Calculated properties

r2SCAN+rVV10 gives K2MgS2 (Ibam, no. 72) a quadrupole coupling size (Mg) of 3.36 MHz, a highest NQR line (Mg) of 0.967 MHz, a field gradient Vzz (S) of -1.87 ×10²¹ V/m², a field gradient's asymmetry (S) of 0.15, a quadrupole coupling size (S) of 3.14 MHz and a highest NQR line (S) of 1.58 MHz.
DFT (r2SCAN) gives CaPd6Zn5 (Cmmm, no. 65) a resistivity times mean free path along worst axis of 19.3 ×10⁻¹⁶ Ω m².
DFT (r2SCAN) gives IrGaSn (I4/mmm, no. 139) an electrons per atom (filled shells, Ir 5d) of 8.1, a band centre from the Fermi level (filled shells, Ir 5d) of -3.21 eV, an electrons per atom (filled shells, Ga 4s) of 1.2, a band centre from the Fermi level (filled shells, Ga 4s) of -7.11 eV, an electrons per atom (filled shells, Ga 4p) of 2.0 and a band centre from the Fermi level (filled shells, Ga 4p) of -4.17 eV.
DFT (r2SCAN) predicts that HgInF6 (P-1, no. 2) has a sizes of spin moments (with spin-orbit coupling, Hg) of 0.33 μB.
r2SCAN+rVV10 gives Sr2GeSe2S2 (P21/m, no. 11) a hole mass (along b) of 0.33 m_e, a hole mass (at 5° from the normal to the ab plane) of 1.4 m_e and a hole mass (at 5° from a) of 1.6 m_e.
DFT (r2SCAN) predicts that Ca2Ni4Sn3Ge (P-4m2) has a nearest neighbours (Ni–Ge) of 2.48 Å, a nearest neighbours (Ni–Sn) of 2.48 Å and a nearest neighbours (Ca–Sn) of 3.29 Å.
DFT (r2SCAN) gives CuNiTe (F-43m, no. 216) an electrons per atom (filled shells, Cu 3d) of 9.8, a band centre from the Fermi level (filled shells, Cu 3d) of -2.65 eV, an electrons per atom (filled shells, Ni 3d) of 9.0, a band centre from the Fermi level (filled shells, Ni 3d) of -1.97 eV, an electrons per atom (filled shells, Te 5s) of 1.8 and a band centre from the Fermi level (filled shells, Te 5s) of -12.68 eV.
r2SCAN+rVV10 gives C12H8Cl2O9Pb2S2 (P-1, no. 2) a nearest neighbours (Pb–O) of 2.36 Å.
hybrid DFT (HSE06) gives carlfriesite (CaTe3O8) a calculated band gap of 3.7 eV.
r2SCAN+rVV10 predicts that Ga6SnTe10 (C2) has a field gradient Vzz (Sn) of 2.98 ×10²¹ V/m² and a field gradient's asymmetry (Sn) of 0.22.
DFT (r2SCAN) gives ordered ScMg0.5Zn0.5Rh2 (R-3m, no. 166) a resistivity times mean free path along worst axis of 12.1 ×10⁻¹⁶ Ω m².
DFT (r2SCAN) predicts that Ba3CrN3 (Cmcm, no. 63) has a states at the Fermi level of 0.37 per eV per atom.
DFT (r2SCAN) gives YHfRu2 (Fm-3m) a states at Fermi level with spin-orbit coupling of 0.40 per eV per atom and a cohesive energy with spin-orbit coupling of 6.13 eV/atom.
DFT (r2SCAN) predicts that Hf2TiAuN (P4/mmm, no. 123) has an energy of formation of -1.1 eV/atom.
hybrid DFT (HSE06) gives nickel tungstate (C2/m, no. 12) a sizes of the largest moments within atomic spheres (Ni) of 1.72 μB. As measured, NiWO4 (P2/c) has an ordered moment of 2.25 μB (single crystal, for Ni, single-crystal neutron diffraction).
r2SCAN+rVV10 predicts that C4H8Br4Si (P-421c, no. 114) has a quadrupole coupling size (Br) of 554 MHz and a highest NQR line (Br) of 277 MHz.
hybrid DFT (HSE06) gives CaGa2Se4 (I422) a calculated band gap of 2.6 eV.
DFT (r2SCAN) gives Mg2Au4ZnIn (R-3m, no. 166) an interband ε2 (0.5 eV) of 66, an interband ε2 (0.75 eV) of 47, an interband ε2 (1 eV) of 26, an interband ε2 (1.25 eV) of 23, an interband ε2 (1.5 eV) of 28 and an interband ε2 (2 eV) of 24.
DFT (r2SCAN) predicts that Ca3MnAl3Si2 (P-62m, no. 189) has a site moments (Mn) of 3.77 μB and a site moments (Al) of -0.07 μB.
DFT (r2SCAN) gives SrCo2AsN (Cmcm) a volume of 15 Å³/atom.
DFT (r2SCAN) predicts that Ca3B2N4 (C2/m, no. 12) has a nearest neighbours (B–N) of 1.33 Å and a nearest neighbours (Ca–N) of 2.32 Å.
DFT (r2SCAN) predicts that Nb4ZnB (P4/mcc) has an absorption of a small sphere in water (400 to 700 nm) of 13 μm²/μm³ and an absorption of a small sphere in water (700 to 1350 nm) of 3.7 μm²/μm³.
r2SCAN+rVV10 predicts that C3H14FInN2O6P2 (P-1, no. 2) has a mean Bader charge (N) of -1.17 e, a mean Bader charge (H) of 0.16 e, a mean Bader charge (In) of 2.14 e, a mean Bader charge (C) of 0.19 e, a mean Bader charge (P) of 3.67 e and a mean Bader charge (O) of -1.53 e.
DFT (r2SCAN) predicts that Sr2HfNbO6 (C2/m, no. 12) has a sizes of spin moments (with spin-orbit coupling, Nb) of 0.26 μB.